Calculations on intermetallic Zr$_3$TaV$_8$ [R3m, no. 160] with DFT-r2SCAN yield a cell volume per atom of 16.4 Å3/atom.
In experiments on Gd4Si3S12 (P21/c), the volume is 22.93 Å³/atom (diffraction). Calculations on Gd$_4$Si$_3$S$_{12}$ [R3c, no. 161] with DFT-r2SCAN yield a cell volume per atom of 21.4 Å3/atom.
Calculations on strontium manganese neptunium oxide (Sr$_2$MnNpO$_6$) [P2$_1$/c, no. 14] with r2SCAN+U yield a cell volume per atom of 14.0 Å3/atom.
With r2SCAN+rVV10, we obtain for Rb2Yb2BiP [P4mm] a cell volume per atom of 36.3 Å3/atom.
Calculations on C$_{34}$H$_{22}$F$_4$ [P$\bar{1}$, no. 2] with r2SCAN+rVV10 yield a cell volume per atom of 9.8 Å3/atom.
With DFT-r2SCAN, we obtain for Y4Ta2Al3C3 [C2/c] a cell volume per atom of 18.5 Å3/atom.
As measured, BaNpO2(PO4)·H2O (P21/c) has a volume of 13.16 Å³/atom (diffraction). With r2SCAN+U, we obtain for BaNpO2(PO4)·H2O [P21/c] a cell volume per atom of 13.1 Å3/atom.
With DFT-r2SCAN, we obtain for magnesium manganese indium sulfide (MgMnIn$_4$S$_8$) [R3m, no. 160] a cell volume per atom of 22.4 Å3/atom.
In experiments on C7H6Cl2N2S (P-1), the volume is 12.70 Å³/atom (291 K, diffraction). Calculations on C7H6Cl2N2S [P-1] with r2SCAN+rVV10 yield a cell volume per atom of 11.9 Å3/atom.
With DFT-r2SCAN, we obtain for intermetallic Sc$_2$Zn$_{15}$Al$_2$ [R$\bar{3}$m, no. 166] a cell volume per atom of 15.1 Å3/atom.
With DFT-r2SCAN, we obtain for intermetallic NbPd$_4$Pt [Cmmm, no. 65] a cell volume per atom of 15.3 Å3/atom.
With DFT-r2SCAN, we obtain for intermetallic Co$_7$Al [Fm$\bar{3}$m, no. 225] a cell volume per atom of 11.1 Å3/atom.
With DFT-r2SCAN, we obtain for lithium plutonium hafnium sulfide (Li$_4$Pu$_3$HfS$_8$) [R$\bar{3}$m, no. 166] a cell volume per atom of 20.6 Å3/atom.
Calculations on intermetallic Cu$_2$AgSn$_4$ [R$\bar{3}$m, no. 166] with DFT-r2SCAN yield a cell volume per atom of 21.3 Å3/atom.
Calculations on niobium dioxide fluoride (NbO$_2$F) [Imma, no. 74] with DFT-r2SCAN yield a cell volume per atom of 15.2 Å3/atom.
With r2SCAN+U, we obtain for rubidium uranium oxide (Rb$_5$UO$_5$) [C2/m, no. 12] a cell volume per atom of 28.1 Å3/atom.
Calculations on intermetallic Ba$_5$Cu [Cm, no. 8] with DFT-r2SCAN yield a cell volume per atom of 56.4 Å3/atom.
With r2SCAN+rVV10, we obtain for Tl$_2$PdBr$_2$Cl$_2$ [Cmmm, no. 65] a cell volume per atom of 31.1 Å3/atom.
Calculations on SrGdCuSe3 [Pnma] with r2SCAN+rVV10 yield a cell volume per atom of 24.5 Å3/atom.
With r2SCAN+U, we obtain for potassium titanium fluoride (K$_5$Ti$_2$F$_{12}$) [P1, no. 1] a cell volume per atom of 17.8 Å3/atom.
With DFT-r2SCAN, we obtain for MgIrAuIn [P4mm] a cell volume per atom of 17.1 Å3/atom.
Calculations on intermetallic Pt$_7$Sn$_3$ [C2/m, no. 12] with DFT-r2SCAN yield a cell volume per atom of 16.9 Å3/atom.
Calculations on K$_2$Te$_2$O$_7$ [Imma, no. 74] with DFT-r2SCAN yield a cell volume per atom of 13.8 Å3/atom.
Calculations on intermetallic La$_3$Ag$_9$Ga$_2$ [Immm, no. 71] with DFT-r2SCAN yield a cell volume per atom of 21.8 Å3/atom.
Calculations on rubidium ytterbium antimonide (RbYbSb) [P4/nmm, no. 129] with r2SCAN+rVV10 yield a cell volume per atom of 39.4 Å3/atom.
Measurements on AgZn (Pm-3m) find a volume of 15.72 Å³/atom (diffraction). With DFT-r2SCAN, we obtain for intermetallic AgZn [Cmcm, no. 63] a cell volume per atom of 15.6 Å3/atom.
Calculations on rubidium manganese selenide (Rb$_6$MnSe$_4$) [P6$_3$mc, no. 186] with r2SCAN+rVV10 yield a cell volume per atom of 36.0 Å3/atom.
Calculations on α-tetraphosphorus heptasulfide with r2SCAN+rVV10 yield a cell volume per atom of 23.8 Å3/atom.
With r2SCAN+rVV10, we obtain for silver bismuth tin selenide (AgBi$_2$SnSe$_4$) [P2/m, no. 10] a cell volume per atom of 25.9 Å3/atom.
Experimentally, SrGe (Cmcm) has a volume of 28.46 Å³/atom (diffraction). With DFT-r2SCAN, we obtain for SrGe [Pnma] a cell volume per atom of 28.6 Å3/atom.
Calculations on intermetallic TiCoAl$_2$ [Cmcm, no. 63] with DFT-r2SCAN yield a cell volume per atom of 14.3 Å3/atom.
Calculations on intermetallic Nb$_{12}$In$_3$Sn [Pmmm, no. 47] with DFT-r2SCAN yield a cell volume per atom of 18.7 Å3/atom.